Simulation summary

Q: What does r2SCAN give for InGaS3 [P61] (-4.5% uniaxial strain along [0001])?
A: The V/N is 23.4 A^3/atom.

Task: estimate the HSE06 result for cubic Zn2Ca6N [Fm-3m, No. 225].
Answer: V/N 28.2 A^3/atom

Task: estimate the r2SCAN result for TiCr5Ga2 [P-4m2] (+3% uniaxial strain along [100]).
Answer: V/N 12.6 A^3/atom

Q: What does SG4 give for tetragonal SnMg2Te4 [I-42m, No. 121]?
A: The V/N is 34.7 A^3/atom.

Task: estimate the r2SCAN+D3(BJ) result for monoclinic Ga3Cu3Se4Te2 [Cm, No. 8].
Answer: V/N 24.5 A^3/atom

Task: estimate the PBEsol result for tetragonal Ga5CoSc [P4/mmm, No. 123].
Answer: V/N 15.5 A^3/atom

Q: What does SevenNet-0 (machine-learned potential) give for WVSi4C6 [P3m1]?
A: The V/N is 10.9 A^3/atom.

Q: What does r2SCAN give for cubic TiCd6O8 [Fm-3m, No. 225] (pressurized to 2 GPa)?
A: The V/N is 13.4 A^3/atom.

Q: What does r2SCAN+rVV10 give for monoclinic AlSnGaNi2 [Cm, No. 8]?
A: The V/N is 14.7 A^3/atom.

Task: estimate the rev-vdW-DF2 result for trigonal MoZrHfTe6 [P3m1, No. 156].
Answer: V/N 27.7 A^3/atom

Experiment gives unstrained MgTe (P63mc) a volume of 33.00 Å³/atom (diffraction).
Q: What does SCAN0 give for NiAs-type MgTe (uniaxially strained by -1% along [1-100])?
A: The V/N is 25.7 A^3/atom.

In experiments on GeS2 (I-42d) at ambient pressure, the volume is 22.88 Å³/atom (diffraction).
Task: estimate the PBEsol+D3(BJ) result for GeS2 [P42/nmc] (at 3 GPa).
Answer: V/N 19.5 A^3/atom

Q: What does r2SCAN give for monoclinic RuAsSe [P21/c, No. 14]?
A: The V/N is 17.7 A^3/atom.

Task: estimate the PET-MAD-S 1.6+D3(BJ) (machine-learned potential) result for rhombohedral GeBi6Te10 [R-3m, No. 166].
Answer: V/N 33.9 A^3/atom

Task: estimate the PBEsol result for monoclinic InTlK2Sb2 [Cm, No. 8].
Answer: V/N 36.2 A^3/atom

Q: What does r2SCAN+D3(BJ) give for rhombohedral In3Te4 [R-3m, No. 166] (uniaxially strained by -0.8% along [1-100])?
A: The V/N is 30.9 A^3/atom.